First-principles data

When ordered Sn<sub>0.2</sub>Si<sub>0.3</sub>Ge<sub>0.5</sub> (#160) is calculated with SevenNet-l3i5 (machine-learned potential), the second-order elastic constant C<sub>44</sub> is 25.21 GPa, the ν<sub>VRH</sub> is 0.316 and the Vickers hardness H<sub>V</sub> from an empirical formula is 4.116 GPa.

We ran WC on PbSb2O6-type SrSb2O6 (P-31m) and found that its second-order elastic constant C<sub>44</sub> is 41.09 GPa, its ν<sub>VRH</sub> is 0.303, its aggregate compressional wave velocity V<sub>P</sub> is 5.446 km/s, its aggregate shear-wave velocity V<sub>S</sub> is 2.893 km/s and its Debye temperature from elastic constants is 391.7 K.

When Fe<sub>3</sub>Co<sub>5</sub>Pt<sub>2</sub> (#123) is calculated with MACE-MPA-0 (machine-learned potential), the second-order elastic constant C<sub>44</sub> is 135.8 GPa.

We ran DFT (PBE) on chalcopyrite AISe and found that its second-order elastic constant C<sub>44</sub> is 19.76 GPa, its ν<sub>VRH</sub> is 0.358, its aggregate compressional wave velocity V<sub>P</sub> is 3.408 km/s, its aggregate shear-wave velocity V<sub>S</sub> is 1.603 km/s and its Debye temperature from elastic constants is 174.9 K. In experiments on AgInSe2 (I-42d), the longitudinal speed of sound is 3.296 km/s (tetragonal chalcopyrite, ceramic, ultrasonic resonance interference), the transverse speed of sound is 1.51 km/s (by ultrasonic resonance interference, on a polycrystal) and the Debye temperature is 138 K (chalcopyrite, single crystal).

When In2PSb (R3m) is calculated with PET-OMAD-S (machine-learned potential), the second-order elastic constant C<sub>44</sub> is 18.75 GPa.

We ran SevenNet-l3i5 (machine-learned potential) on Cu2GaBi (P-6m2) and found that its second-order elastic constant C<sub>44</sub> is 22.65 GPa and its ν<sub>VRH</sub> is 0.431.

When Ru7Rh3 (P-6m2) is calculated with PET-OMAD-S (machine-learned potential), the second-order elastic constant C<sub>44</sub> is 148.9 GPa and the ν<sub>VRH</sub> is 0.270.

When PtSi<sub>4</sub> (#125) is calculated with PET-OMat-S (machine-learned potential), the second-order elastic constant C<sub>44</sub> is 37.82 GPa.

When Hf4ZrAl3 (P-6m2) is calculated with SevenNet-0 (machine-learned potential), the second-order elastic constant C<sub>44</sub> is 34.21 GPa, the highest zone-center phonon frequency of the computed cell is 248.1 cm⁻¹, the ΔH<sub>mix</sub> relative to HfZr (P-6m2) and HfAl (P-6m2) is -47.99 meV atom⁻¹, the ν<sub>VRH</sub> is 0.398, the aggregate compressional wave velocity V<sub>P</sub> is 3.956 km/s and the aggregate shear-wave velocity V<sub>S</sub> is 1.627 km/s.

When In<sub>2</sub>GaTe<sub>2</sub>Se (#156) is calculated with PET-OMAD-S (machine-learned potential), the second-order elastic constant C<sub>44</sub> is 20.28 GPa.

We ran MACE-MPA-0 (machine-learned potential) on B3N2P (P3m1) and found that its second-order elastic constant C<sub>44</sub> is 160.2 GPa, its ν<sub>VRH</sub> is 0.278 and its Vickers hardness H<sub>V</sub> from an empirical formula is 20.39 GPa.

We ran MACE-MPA-0 (machine-learned potential) on Cd2HfSnO6 (R3) and found that its second-order elastic constant C<sub>44</sub> is 74.41 GPa and its highest zone-center phonon frequency of the computed cell is 703.6 cm⁻¹.

When BiSbSTe2 (R3m) is calculated with MACE-MPA-0+D3(BJ) (machine-learned potential), the second-order elastic constant C<sub>44</sub> is 24.85 GPa and the ν<sub>VRH</sub> is 0.308.

When ScInO<sub>3</sub> (#148) is calculated with SevenNet-l3i5 (machine-learned potential), the second-order elastic constant C<sub>44</sub> is 66.01 GPa, the ν<sub>VRH</sub> is 0.320, the aggregate compressional wave velocity V<sub>P</sub> is 6.721 km/s, the aggregate shear-wave velocity V<sub>S</sub> is 3.457 km/s and the Debye temperature from elastic constants is 495.1 K.

We ran PET-OMat-S (machine-learned potential) on FeCoNi (#156) and found that its second-order elastic constant C<sub>44</sub> is 41.28 GPa, its ν<sub>VRH</sub> is 0.349, its aggregate compressional wave velocity V<sub>P</sub> is 5.296 km/s, its aggregate shear-wave velocity V<sub>S</sub> is 2.552 km/s and its Debye temperature from elastic constants is 382.9 K. Experiment gives FeCoNi (alloy, Fm-3m) a Poisson's ratio of 0.34 (isotropic average from single-crystal sound velocities).

When LaYRu<sub>6</sub>B<sub>4</sub> (#191) is calculated with MACE-MPA-0 (machine-learned potential), the second-order elastic constant C<sub>44</sub> is 60.52 GPa, the highest zone-center phonon frequency of the computed cell is 586.8 cm⁻¹, the ΔH<sub>mix</sub> relative to LaRu<sub>3</sub>B<sub>2</sub> (P6/mmm) and YRu<sub>3</sub>B<sub>2</sub> (P6/mmm) is 17.75 meV atom⁻¹, the ν<sub>VRH</sub> is 0.334, the aggregate compressional wave velocity V<sub>P</sub> is 5.508 km/s and the aggregate shear-wave velocity V<sub>S</sub> is 2.753 km/s.

When SrZrPd<sub>2</sub>Sb<sub>2</sub> (#160) is calculated with SevenNet-0 (machine-learned potential), the second-order elastic constant C<sub>44</sub> is 18.15 GPa and the ν<sub>VRH</sub> is 0.350.

When ordered ZnS<sub>0.8</sub>Te<sub>0.2</sub> (#119) is calculated with Stillinger-Weber (force field), the second-order elastic constant C<sub>44</sub> is 23.90 GPa.

We ran SevenNet-l3i5 (machine-learned potential) on HfNb<sub>5</sub>N<sub>6</sub> (#187) and found that its second-order elastic constant C<sub>44</sub> is 143.0 GPa and its ν<sub>VRH</sub> is 0.292.

When Te<sub>3</sub>MoO<sub>12</sub> (#123) is calculated with MACE-MPA-0 (machine-learned potential), the second-order elastic constant C<sub>44</sub> is 56.55 GPa, the highest zone-center phonon frequency of the computed cell is 841.7 cm⁻¹, the ν<sub>VRH</sub> is 0.235, the aggregate compressional wave velocity V<sub>P</sub> is 7.539 km/s, the aggregate shear-wave velocity V<sub>S</sub> is 4.440 km/s and the Debye temperature from elastic constants is 608.2 K.

When ordered InP<sub>0.8</sub>As<sub>0.2</sub> (#160) is calculated with SevenNet-0 (machine-learned potential), the second-order elastic constant C<sub>44</sub> is 25.31 GPa, the ν<sub>VRH</sub> is 0.286 and the Vickers hardness H<sub>V</sub> from an empirical formula is 4.212 GPa.

We ran PET-OMAD-S (machine-learned potential) on Be<sub>3</sub>Mg (#187) and found that its second-order elastic constant C<sub>44</sub> is 81.71 GPa.

We ran PET-OMat-S (machine-learned potential) on chalcopyrite MgSiP2 (I-42d) and found that its second-order elastic constant C<sub>44</sub> is 51.03 GPa, its ν<sub>VRH</sub> is 0.294, its aggregate compressional wave velocity V<sub>P</sub> is 7.129 km/s, its aggregate shear-wave velocity V<sub>S</sub> is 3.849 km/s and its Debye temperature from elastic constants is 462.3 K.

We ran DFT (PBE) on Cd<sub>2</sub>AsCl (#156) (remark: doubtful) and found that its second-order elastic constant C<sub>44</sub> is 5.34 GPa, its ν<sub>VRH</sub> is 0.406, its aggregate compressional wave velocity V<sub>P</sub> is 2.650 km/s, its aggregate shear-wave velocity V<sub>S</sub> is 1.056 km/s and its Debye temperature from elastic constants is 113.6 K.